ScZrNi2 [#225] was studied in DFT-r2SCAN, where its formation energy equals -0.41 eV atom⁻¹.
Within PET-OMat-S (machine-learned potential), Zn3S2Te [#119] (biaxially strained by +1.2% in the (001) plane) is found to have an energy relative to the unstrained structure of 1.489 meV atom⁻¹ and an average in-plane stress (tensile positive) of 0.853 GPa.
BaSrPdO2Se [#139] was studied in DFT-PBEsol, where its bulk modulus B_0 equals 72 GPa.
SrPb2F6 [Immm] was studied in SevenNet-0 (machine-learned potential), where its mean atomic volume equals 17.5 Å³ per atom.
Ta2NbSi [Ama2] was studied in DFT-r2SCAN, where its formation energy equals -0.33 eV atom⁻¹.
V6SnSb [#200] was studied in DFT-HSE06, where its formation energy equals -0.27 eV atom⁻¹.
Within DFT-r2SCAN, Sn2Ge3SeTe4 [Imm2] is found to have a minimum optical phonon frequency ω_min at the Γ point (imaginary modes negative) of -52.17 cm-1.
Within PET-OMAD-S (machine-learned potential), NbV2Ga3 [#12] is found to have a formation energy of -0.24 eV atom⁻¹.
SrH2PbO2BrCl [#8] was studied in DFT-r2SCAN, where its mean atomic volume equals 18.8 Å³ per atom.
SrCaAuAs [F-43m] was studied in BEEF-vdW, where its minimum optical phonon frequency ω_min at the Γ point (imaginary modes negative) equals 67.31 cm-1.
Within DFT-PBEsol, ordered Ni2Sn0.5Si0.5O4 [#216] (at a pressure of 2 GPa) is found to have a calculated bandgap of 0.43 eV.
Within DFT-PBEsol, Ag2Zn4AlSi [#187] is found to have a formation energy of 0.17 eV atom⁻¹.
Within r²SCAN+D3(BJ)-ATM, KAg3SnSe4 [P-43m] is found to have a static dielectric constant κ of 8.7.
Within MS0, W4V2CN [P-3m1] (remark: doubtful: it includes the strain energy of another functional's geometry) is found to have a formation energy of 0.24 eV atom⁻¹.
Pt3TeS2Se3 [Cm] (-3% uniaxial strain along [010]) was studied in r²SCAN+D3(BJ) (remark: without LO-TO splitting), where its highest optical phonon frequency at Γ equals 325 cm-1.
Within rVV10, ZnGe3O4 [#25] is found to have an electron effective mass m* of 0.80 m₀.
Within DFT-r2SCAN, PbZn3SSe3 [#156] (remark: without LO-TO splitting) is found to have a highest optical phonon frequency at Γ of 281 cm-1.
Au3Cu2Ag [C2/m] was studied in DFT-r2SCAN, where its mean atomic volume equals 15.6 Å³ per atom.
3R-NbS2 [#160] (+2.25% shear, axes [11-20] and [1-100]) was studied in GFN1-xTB (tight binding) (remark: without LO-TO splitting), where its highest optical phonon frequency at Γ equals 344 cm-1. When unstrained NbS2 (3-layer polytype, R3m) is measured, the highest zone-centre phonon is 450 cm⁻¹ (Raman spectroscopy).
Within DFT-r2SCAN, CsRbAgCl7 [#119] is found to have an electron effective mass m* of 0.51 m₀.
Within DFT-HSE06, ScAlGe [I4/mmm] is found to have a calculated bandgap of 0.00 eV.
Ti4Ir3RhSb4 [#215] was studied in DFT-r2SCAN, where its formation energy equals -0.96 eV atom⁻¹.
HgBe4STe4 [#160] was studied in DFT-PBEsol, where its formation energy equals -0.31 eV atom⁻¹.
MnO [#186] was studied in DFT-r2SCAN (remark: not the ground state), where its total magnetic moment per atom equals 2.50 μ_B/atom.